[PET-OMAD-S (machine-learned potential)] MoW₂Nb (F4̄3m, No. 216): E_form = -0.1 eV atom⁻¹
[PET-OMat-S (machine-learned potential)] ZrHf₃O₈ (P2/m, No. 10): volume per atom = 13 Å^3/atom
[PET-OMat-S (machine-learned potential)] IrLiRb₂Br₆ (P3̄m1, No. 164), +2.4% biaxial strain in the (11-20) plane: strain-induced change in total energy = 2.051 meV atom⁻¹, average of the two in-plane principal stresses (tension taken as positive) = 0.377 GPa
[vdW-DF-cx] SnNbSSe₃ (P3m1, No. 156): average DOS within approximately ±0.2 eV of the Fermi level = 0.664 states/eV per atom
[rev-vdW-DF2] zirconium monosulfide (ZrS) (P4/nmm, No. 129), -0.8% biaxial strain in the (110) plane: volume per atom = 18 Å^3/atom; vs measured: unstrained ZrS (P4/nmm): volume 19.88 Å³/atom (diffraction)
[evGW@r²SCAN] stibnite (diantimony trisulfide): theoretical lowest direct bandgap = 1.822 eV; vs measured: smallest direct gap 1.72 eV (single crystal, direct, optical absorption)
[PET-OMAD-S (machine-learned potential)] GaSc₂N₃ (P3m1, No. 156): lowest optical phonon frequency at Γ (imaginary shown as negative) = 97.92 cm-1
[r²SCAN+rVV10] CoPdNi4 (P3m1): average DOS within approximately ±0.2 eV of the Fermi level = 1.134 states/eV per atom, spin polarization ratio near the Fermi energy = -72.82 %, highest spin magnetic moment among all atomic sites = 2.021 Bohr magnetons
[r²SCAN+rVV10] carbon (C) (R3̄m, No. 166), +1.2% uniaxial strain along [0001]: a-axis lattice constant = 2.455 Å, unit cell dimension c = 20.75 Å, ρ_calc = 2.209 g/cm^3, average nearest-neighbor distance ⟨d_NN⟩ = 1.418 Å, minimum first-shell distance around C = 1.418 Å, maximum distance from C to its first-shell neighbors = 1.418 Å; vs measured: unstrained C (phase not stated): density 3.52 g/cm³ (denser of two forms listed)
[MS1] CuBeP (P6₃mc, No. 186): E_form = -0.1 eV atom⁻¹
[DFT-HSE06] HgCdMg₂Te₄ (P3m1, No. 156): theoretical energy band gap = 1.3 eV
[HISS] HfC₂ (P6/mmm, No. 191), on the lattice of HfB2: theoretical energy band gap = 0.0 eV
[DFT-HSE06] Ni₂PtCu₃ (P3m1, No. 156): theoretical energy band gap = 0.0 eV
[DFT-r2SCAN] Ni₃Co₂Ti₃ (P6̄2m, No. 189): volume per atom = 13 Å^3/atom
[DFT-HSE06] HgAt (F4̄3m, No. 216): average DOS within approximately ±0.2 eV of the Fermi level = 0.607 states/eV per atom, average band velocity magnitude at E_F = 5.058 10⁵ m/s
[rMS-RPBEl] PtZrY (P4/nmm, No. 129): average DOS within approximately ±0.2 eV of the Fermi level = 0.925 states/eV per atom